DFT results

- Al3InO6 (Cm): HSE06@PBE theoretical band gap 4.99 eV
- C2HfSi (P6_3mc), at a pressure of 10 GPa: DFT (PBEsol) theoretical band gap 0.90 eV
- As2CuGaRb (P-4m2), at a pressure of 2 GPa: WC theoretical band gap 0.00 eV
- LiZnP (F-43m), -2% biaxial strain in the (001) plane: HSE06@PBE theoretical band gap 1.82 eV [expt.: unstrained LiZnP (F-43m): band gap = 2.12 eV (95 K)]
- GeO2 (C2/c), (001) plane strained biaxially by +0.8%: DFT (PBE) theoretical band gap 3.35 eV [expt.: unstrained GeO2 (rutile, P42/mnm): band gap = 4.68 eV (10 K, optical absorption)]
- Cd2PbS3 (Cmmm): DFT (LDA) theoretical band gap 0.00 eV
- AlInPSb (Pmm2): GW (G0W0@PBEsol) theoretical band gap 0.77 eV
- Cr2MoN4W (Pmm2), (001) plane strained biaxially by +1.5%: WC theoretical band gap 0.00 eV